First-principles data

cubic ScF3 / LDA / cell volume per atom: 15.7 A^3/atom; vs experiment: volume 16.15 Å³/atom (300 K, diffraction)